Calculated properties

crystal & space group & system & method & remark & result & lab value \\
\hline
Ag2Al5Cu3 & #8 & biaxial ε∥ = -1.6%, (100) plane & GGA-PBEsol & - & density of states N(E) averaged over approximately EF ± 0.2 eV 0.227 states/eV per atom; E_strained − E_unstrained 5.274 meV per atom; average in-plane normal stress (+ tensile, − compressive) -3.590 GPa & - \\
AgCa2Pd3Sn4 & #115 & - & r²SCAN & - & ΔHf -0.59 eV/atom & - \\
Nb3Se4 & #176 & - & r²SCAN & - & ΔHf -1.03 eV/atom & - \\
FeCoAl2 & I4/mmm & - & GGA-PBEsol & - & average volume per atom 11.3 Å³ per atom & - \\
dimorphite (As4S3) & #62 & - & HSE06+D3 & - & a-axis length 9.353 angstrom; cell parameter along the b axis 8.149 angstrom; nearest-neighbor distance averaged over all atoms 2.214 angstrom; minimum distance from S to its nearest neighbors 2.209 angstrom; longest S–X distance (X = first-shell neighbor) 2.235 angstrom & a = 9.12, b = 7.99, c = 10.1 Å (diffraction, on the paper's own axes) \\
BiNbO6Sn2 & #146 & +4.5% [11-20] uniaxial strain, lateral dimensions fixed & HSE & doubtful & effective mass of electrons 1.57 m₀ & - \\
MoS4Tl4 & #215 & - & DFT-LDA & - & ΔHf -0.32 eV/atom & - \\
wolframite-type NiO4W & - & uniaxially strained by +3% along [010] & PBEsol+DMFT & - & largest paramagnetic-state d-shell local moment at long times 1.857 μB; maximum equal-time d-shell moment 1.900 μB & - \\
AsOS2Y3 & #12 & using the La3AsOS2 cell parameters & HSE & - & theoretical direct gap Eg,dir 0.980 eV & - \\
Hg2SbZr & #119 & - & r²SCAN & - & ΔHf -0.14 eV/atom & - \\
AsMgRb & #129 & - & HSE & - & density ρ 3.549 g/cm3; nearest-neighbor distance averaged over all atoms 3.001 angstrom; a-axis length 4.603 angstrom; lattice parameter c 8.158 angstrom; As-site bond length averaged over the 4 nearest neighbours 2.724 angstrom & - \\
CuSn3O4 & I4mm & - & r²SCAN & not the ground state; doubtful: it includes the strain energy of another functional's geometry & ΔHf -1.15 eV/atom & - \\
TaCo & P4/mmm & - & DFT-LDA & - & average volume per atom 13.3 Å³ per atom & - \\
Ge3Nb2Zr2 & #12 & biaxial ε∥ = +2.25%, (001) plane & GGA-PBEsol & - & density of states N(E) averaged over approximately EF ± 0.2 eV 0.458 states/eV per atom; E_strained − E_unstrained 13.54 meV per atom; average in-plane normal stress (+ tensile, − compressive) 5.131 GPa & - \\
RhV & #65 & -2.25% [010] uniaxial strain, lateral dimensions fixed & r²SCAN & doubtful & E_strained − E_unstrained 8.827 meV per atom & - \\
Co4GePd4Si3 & #107 & - & r²SCAN & - & ΔHf -0.39 eV/atom & - \\
As4BeMgPbSi & #5 & - & SOGGA11-X & - & theoretical direct gap Eg,dir 2.404 eV & - \\
BeCaHP & #156 & - & GGA-PBEsol & - & mh* (harmonic average over directions) 0.355 m₀; G_VRH 62.24 GPa; VRH-averaged elastic modulus E 146.1 GPa; elastic stiffness coefficient c11 192.8 GPa; elastic stiffness coefficient c12 44.98 GPa & - \\
Hf3MoSe6 & #148 & - & GGA-PBEsol & - & density of states N(E) averaged over approximately EF ± 0.2 eV 0.514 states/eV per atom; degree of spin polarisation around EF -16.84 %; largest atomic spin magnetic moment 0.410 μB & - \\
CoPb & #12 & using the CoSn cell parameters & HSE & - & theoretical VBM–CBM gap 0.00 eV & - \\
Ca3Cd4In2 & C2/m & - & mBEEF & - & density of states N(E) averaged over approximately EF ± 0.2 eV 0.392 states/eV per atom & - \\
Al4Ga2InSb10Sc3 & #5 & - & r²SCAN & - & mh* (harmonic average over directions) 0.653 m₀ & - \\
NpSn3 & #221 & biaxial ε∥ = +3%, (001) plane & r²SCAN & - & average volume per atom 26.6 Å³ per atom & unstrained NpSn3 (Pm-3m): volume = 24.77 Å³/atom (diffraction) \\
cubic double perovskite InNbO6Pb2 & - & - & MS2 & - & ΔHf -1.81 eV/atom & - \\